[ωB97M-V//r2SCAN+rVV10] non-crystalline HfO₂ with 6.7 F atoms per square nanometre, reaction HfCl2* + F* + HCl(g) → HfCl3* + HF(g) at a top Hf atom (originally bonded to 5 F and 1 O), 1.19 nm² cell (remark: not checked against measurements; a state may be metastable; one patch of a glass that a learned potential made; the surface is metastable, as it has a lower form): reaction energy of the ligand's uptake = 0.26 eV
[hybrid DFT (HSE06)] wurtzite gallium mononitride, Ta(Ga), in its lowest form at each charge (remark: not checked against measurements): change in formation energy at a hydrostatic volume change of -1.5% (charge +2, Fermi level at the valence band top) = 124 meV, change in formation energy at a hydrostatic volume change of +1.5% (charge +2, Fermi level at the valence band top) = -119 meV, change in formation energy at -2% biaxial strain in the (001) plane (charge +2, Fermi level at the valence band top) = 436 meV, change in formation energy at +2% biaxial strain in the (001) plane (charge +2, Fermi level at the valence band top) = -154 meV, change in formation energy at -1% strain under uniaxial stress along [100] in the most favourable orientation (charge +2, Fermi level at the valence band top) = 147 meV, change in formation energy at +1% strain under uniaxial stress along [100] in the most favourable orientation (charge +2, Fermi level at the valence band top) = -2 meV
[scalar-relativistic MP2] isolated neutral P–Rb atom pair, lowest electronic state found, relative to the separate atoms (remark: not checked against measurements): interaction energy (0.2 Å apart) = 10372.0 eV, interaction energy (0.25 Å apart) = 6390.5 eV, interaction energy (0.3 Å apart) = 4158.6 eV, interaction energy (0.35 Å apart) = 2854.8 eV, interaction energy (0.4 Å apart) = 2054.7 eV, interaction energy (0.45 Å apart) = 1526.1 eV
[r2SCAN+rVV10] clean Si(100)-p(2×2) with buckled dimers, B atom (in BCl2; bonded to 2 Cl, and to Si of the surface) of reacted BCl3 (split into BCl2 (on Si) and Cl (on Si)), coverage 0.85 per nm² (remark: other products may be lower): shortest bond length B-Cl = 1.74 Å, longest bond length B-Cl = 1.75 Å, bond length B-Si (to the surface) = 2.00 Å, height above the adsorbate-free surface's top heavy atom = 1.5 Å
[ωB97X-D3(BJ)] gaseous InCl2(dmae)⁺, doublet, rearranged, cation of: dichloro(2-dimethylaminoethoxo)indium: Hirshfeld charge on the In atom = 0.75 e, least positive Hirshfeld charge on one Cl atom = -0.19 e, most positive Hirshfeld charge on one Cl atom = -0.17 e, Hirshfeld spin population on the In atom = 0.00, Hirshfeld spin population on each Cl atom = 0.00
[r2SCAN ΔSCF on HSE06 geometries] SiO2 on the polar faces of 4H-SiC, Si atom (bonded to 1 H at 1.46 Å and 3 C at 1.88 to 1.90 Å; 0.8 Å into the 4H-SiC from the interface at the Si face (0001) of 4H-SiC) in a stack (remark: atoms' shifts narrowly missed their lab check; one small model of the interface; the frozen core made Si's shifts 12% too large in test molecules): core-level Si 2p binding-energy shift (relative to the mean line inside the 4H-SiC) = -0.24 eV
[DFT (r2SCAN)] C15b AuBe₅: lattice constant a = 6.099 Å [expt.: a = 6.097 Å (diffraction)]
[unimolecular rate theory on r2SCAN-D4//PBE0-D3(BJ)] gaseous Al(CH3CH(CH3)O)(N(CH3)2)2, 10 Pa in 100 Pa of N2 (remark: the same calculation in ωB97M-V missed its lab check on main-group rates): log10 of the total one-step unimolecular decomposition rate in s⁻¹ (100 °C) = -6.4, log10 of the total one-step unimolecular decomposition rate in s⁻¹ (200 °C) = -2.2, log10 of the total one-step unimolecular decomposition rate in s⁻¹ (300 °C) = 0.6, log10 of the total one-step unimolecular decomposition rate in s⁻¹ (400 °C) = 2.5, temperature at which the total one-step unimolecular decomposition rate reaches 0.01 s⁻¹ = 205 °C
[ωB97M-V/SMD//B3LYP-D4] Ge–Ge bond scission in the Ge model cluster GeH(GeH₃)(OH)–GeH₃ by F⁻(aq), 3 further explicit waters, etchant at 1 mol/L, direct path with no adduct (remark: this method missed its lab check; the change with temperature is unreliable; ωB97M-V's barriers for Ge and SiGe are far above those from measured etch rates): Gibbs energy barrier at 80 °C (largest rise from the reactants or any minimum reached first) = 136.1 kJ/mol, log10 of the Eyring rate per bond in s⁻¹ (80 °C, 1 mol/L of etchant) = -7.3
[ωB97M-V//ωB97X-D3(BJ)] gaseous B(OEt)3, name: triethoxyborane (TEB): change in the cation's energy on relaxing from the neutral's geometry = -0.38 eV
[transition-state theory on ωB97M-V//r2SCAN+rVV10] amorphous Ta₂O₅ film surface with an areal OH density of 4.7/nm², reaction Ru(dmbd)(CO)3 → Ru(dmbd)(CO)2* + CO (Ru(dmbd)(CO)3 = tricarbonyl(2,3-dimethylbutadiene)ruthenium), 1.27 nm² cell, gas at 10 Pa (remark: r2SCAN+rVV10 missed its lab check on sticking probabilities; one patch of a glass that a learned potential made; other bonds change too; the slab has a lower form): Arrhenius activation energy of the reaction from the adsorbed state (250 °C) = 1.64 eV, log10 of the rate constant of the reaction from the adsorbed state in s⁻¹ (250 °C) = -2.4, log10 of the reverse rate constant in s⁻¹ (250 °C) = 6.6, log10 of the reaction probability per collision (250 °C) = -10.2
[r2SCAN+rVV10] SF₄/c-TaN(100), clean surface, distorted, coverage 0.65 per nm², reacted: split into S (on Ta) and 4 × F (on Ta), 4 S-F bonds opened (remark: the thin slab distorts; the surface is metastable, as it has a lower form): shortest bond from adsorbate S to surface Ta = 2.15 Å, shortest bond from adsorbate F to surface Ta = 1.89 Å
[DFT-PBEsol] elemental ruthenium (P6₃/mmc, hexagonal), random distribution of P on the Ru sublattice, 6.2 per 100 lattice sites: shortest distance from P to the nearest P = 3.00 Å, shortest distance from P to the nearest Ru = 2.39 Å, shortest distance from Ru to the nearest Ru = 2.51 Å
[optB88-vdW//rev-vdW-DF2] reaction Ti(CH3NCH2)(N(CH3)2)3* → Ti(N(CH3)2)3* + CH3NCH2* on Al-terminated γ-TiAl(110) (remark: the same calculation in rev-vdW-DF2 missed its lab check; a lower path, on which other bonds change too, may exist): activation barrier from the adsorbed reactant = 0.61 eV
[RPBE//rev-vdW-DF2] cyclic CH₂CH₂CH₂CHCH adsorbed on Si-terminated NiSi₂(111) (remark: the same calculation in rev-vdW-DF2 missed its lab check): adsorption energy (negative if bound) = -0.28 eV, formation energy (against CH4(g) and H2(g)) = 5.09 eV
[RPBE//rev-vdW-DF2] the reaction SiCl2I2* → SiClI2* + Cl* on Si-terminated CoSi2(111): energy of the transition state relative to the gas-phase reactant = 1.51 eV
[DFT (r2SCAN)] single-layer α-In₂Se₃, at +4% biaxial strain, in a form with sixfold metals and the middle anion centred (AbCaB), on the polar form's lattice (remark: not checked against measurements): energy relative to the polar form = 321.29 meV per 5-atom cell
[RPBE] O diffusion along the Σ3 (111)[1-10] symmetric tilt grain boundary in fcc Al (remark: the same calculation in r2SCAN missed its lab check): energy of the substitutional O above the most stable state of O there = 0.53 eV, energy of the interstitial O above the most stable state of O there = 0.00 eV
[r2SCAN + Boltzmann transport with a constant mean free path] CrB-type yttrium monosilicide, r2SCAN structure, axes c < a < b (remark: this method missed its lab check; so anisotropic that a polycrystal's value can lie far from the mean): ordinary weak-field Hall coefficient at 295 K (negative if electron-like) (field along a) = 0.291 ×10⁻¹⁰ m³/C, ordinary weak-field Hall coefficient at 295 K (negative if electron-like) (field along b) = 2.45 ×10⁻¹⁰ m³/C, ordinary weak-field Hall coefficient at 295 K (negative if electron-like) (field along c) = 0.921 ×10⁻¹⁰ m³/C, ordinary weak-field Hall coefficient at 295 K (negative if electron-like) (averaged over directions) = 1.22 ×10⁻¹⁰ m³/C
[r2SCAN+rVV10] SiBr₄ on the bare (101) surface of anatase TiO₂, coverage 0.86 per nm², reacted: split into SiBr3 (on O and Ti) and Br (on Ti), 1 Br-Si bond opened (remark: not checked against measurements; other products may be lower): reactive adsorption energy from the gas (negative if exothermic) = -1.66 eV
[PBEsol on r2SCAN geometries] extra Li atom in porous organosilicate glass (SiCOH) with two methyl groups to three Si, Fermi level at mid-gap (remark: not checked against measurements; the glass is a bond-switching model): most stable charge state = 1 e
[RPBE//r2SCAN+rVV10] clean InN(11-20), reaction Sc (adatom) + In (top layer) → Sc (top layer) + In (adatom) (an adatom's exchange into the top layer), 1.40 nm² cell (remark: not checked against measurements): reaction energy = -3.31 eV
[DFT-PBEsol] cubic calcium difluoride, Cuᵢ migration, path: the lowest for long-range travel, charge +1 (remark: not checked against measurements): lowest principal value of the saddle's elastic dipole less the ground state's orientation average (positive if it expands the crystal) = 1.6 eV, middle principal value of the saddle's elastic dipole less the ground state's orientation average (positive if it expands the crystal) = 8.4 eV, highest principal value of the saddle's elastic dipole less the ground state's orientation average (positive if it expands the crystal) = 13.3 eV
[ωB97M-V/SMD//B3LYP-D4] the aqueous cleavage of the Si-N bond of Si(NHSiH3)2(NH2)-NH2 (a cluster model of silicon nitride) by HF2⁻, 3 further explicit waters, etchant at 1 mol/L, associative path (remark: this method missed its lab check; ωB97M-V's Si-N barriers are far below those from measured etch rates): gas-phase electronic part of the Gibbs energy barrier at 25 °C = -10.2 kJ/mol, continuum solvation part of the Gibbs energy barrier at 25 °C = -35.3 kJ/mol, zero-point part of the Gibbs energy barrier at 25 °C = 22.6 kJ/mol, thermal enthalpy part of the Gibbs energy barrier at 25 °C = -1.7 kJ/mol, entropic (-TΔS) part of the Gibbs energy barrier at 25 °C = 57.2 kJ/mol
[LAK on r2SCAN geometries] underdense amorphous InGaZnO₄ of density 5.24 g/cm³, In atom (bonded to 5 O at 2.01 to 2.48 Å), defect-free, quenched sample 6 (remark: such values missed their lab check, which had only other elements; a learned potential made the glass): quadrupole coupling C_Q of ¹¹⁵In = 379 MHz
[r2SCAN+rVV10] amorphous ZrO2, reaction Zr-O + H2O → Zr-OH + H-O of one molecule with one Zr-O bond, at one 1.96 Å bond picked for a low product, with the attacked Zr bonded to 6 O, and the leaving O to 2 Zr at an angle of 146° to the bond (remark: this method missed its lab check on reaction energies; a learned potential made the glass; other bonds change too; the search is unsure in glasses with a metal; the attacked bond doesn't fully break): reaction energy (from the free gas and the empty glass, negative if favourable) = -1.26 eV
[transition-state theory on ωB97M-V//r2SCAN+rVV10] AlN(0001) with 3/4 ML NH₂ and 1/4 ML NH₃ on the top-layer Al atoms, tetrakis(ethylmethylamido)hafnium adsorbed, 1.00 nm² cell, gas at 10 Pa (remark: not checked against measurements; crowded by its periodic images; the polar slab has an unscreened field): log10 of the equilibrium fractional coverage by the intact molecule, ignoring reactions (250 °C) = -5.9
[DFT (LDA)] t-ZrO₂:Sc (P42/nmc) with 6.25% Sc on the cation sublattice and 1.56% charge-compensating V_O on the O sublattice, clamped to the polar phase's (001) plane at +1% biaxial strain, in its own lowest orientation, one quasi-random Zr30Sc2O63 cell (remark: the same calculation in r2SCAN+rVV10 missed its lab check): energy relative to the polar Pca21 film = 18.2 meV per formula unit
[B3LYP-D4/C-PCM with 12 explicit outer waters] aqueous HPO4²⁻, singlet, protonated at phosphoryl O; ligand, in any protonation state: phosphate: mean number of hydrogen bonds donated to the outer waters = 1, mean number of hydrogen bonds accepted from the outer waters = 9.3
[optB88-vdW on rev-vdW-DF2 geometries] Au(111) (clean surface), ordered monolayer of the thiol C18H38S (R-SH → RS* + ½ H2, R = octadecyl), 3.92 molecules per nm², 2 per cell (remark: not checked against measurements; without the metal adatoms that real thiolates bind; without the herringbone reconstruction): reaction energy per molecule (from the uncoated surface and the gas, negative if favourable) = -2.60 eV
[harmonic transition-state theory on rev-vdW-DF2] the reaction MoO(C2H4)Cl2* → MoOCl2* + C2H4* on Mo(110) (remark: this method missed its lab check on barriers; further bonds break past the saddle): log10 of the forward rate constant in s⁻¹ (200 °C) = 6.4, log10 of the forward rate constant in s⁻¹ (300 °C) = 7.6, log10 of the forward rate constant in s⁻¹ (400 °C) = 8.5, log10 of the backward rate constant in s⁻¹ (300 °C, per site at unit coverages) = 6.1
[rev-vdW-DF2] RuCp2 adsorbed on bare TiN(111), ending in Ti, coverage 1.08 per nm², intact (remark: the same calculation in r2SCAN+rVV10 missed its lab check; partly dissociated, with a bond stretched by over 18%; at best metastable, as a reacted form is lower in r2SCAN+rVV10): adsorption energy (negative if bound) = -4.45 eV